| crystal | space group | case | theory | remark | result | measured |
|---|---|---|---|---|---|---|
| α-OPb | - | -1.5% [001] uniaxial strain | rev-vdW-DF2 | - | volume per atom 20.3 A^3/atom | unstrained OPb (P4/nmm): volume 19.83 Å³/atom (295 K, diffraction) |
| TeZr₃ | No. 123 | - | DFT-r2SCAN | - | volume per atom 25.5 A^3/atom | - |
| Hf3ZrIn2 | P-3m1 | - | DFT-PBEsol | - | DOS within ~0.4 eV of E_F 0.970 states/eV per atom; G_VRH 52.01 GPa; Hill-averaged Young's modulus 135.5 GPa; highest Γ-point phonon frequency of the simulation cell 174.6 cm⁻¹; ΔH_mix relative to Zr₂In (P63/mmc) and Hf₂In (P63/mmc) 1.210 meV/atom; ν_H 0.302 | - |
| Hf₅Pd₃ | No. 123 | - | DFT-r2SCAN | - | formation energy per atom -0.53 eV/atom | - |
| Be₂F₅Rb | No. 5 | +4.5% shear deformation between [001] and [010] | DFT-PBEsol | without LO-TO splitting | highest phonon wavenumber at q = 0 (without LO–TO splitting) 951 cm⁻¹ | - |
| As₆GaIn₅ | No. 157 | - | DFT-PBEsol | - | formation energy per atom -0.20 eV/atom | - |
| CdNa₂S₄Sn | No. 82 | - | DFT-HSE06 | - | calculated VBM–CBM gap 3.02 eV | - |
| ordered AgAlS₀.₅Te₀.₅Se | No. 5 | biaxially strained by +0.5% in the (001) plane | DFT-HSE06 | - | calculated VBM–CBM gap 2.30 eV | - |
| MoNa₂O₂Te₂ | No. 15 | - | HISS | doubtful | harmonic average of the effective mass of holes over crystal directions 1.083 m0 | - |
| HfTe₂ | No. 186 | pressurized to 1.5 GPa | HSE06+D3(BJ) | - | calculated VBM–CBM gap 0.00 eV | - |
| MgGa2SnN4 | I-42m | - | PET-OMAD-S+D3(BJ) (machine-learned potential) | - | elastic constant C44 107.8 GPa; ν_H 0.293; longitudinal wave speed c_L in a polycrystal 6.767 km s⁻¹; polycrystalline shear wave velocity 3.661 km s⁻¹; elastic Debye temperature θ_D 526.2 K | - |
| Br₂Cl₄Cs₂Mo | No. 139 | - | DFT-PBEsol | - | softest optical mode frequency at q = 0 (negative if unstable) 39.75 cm⁻¹ | - |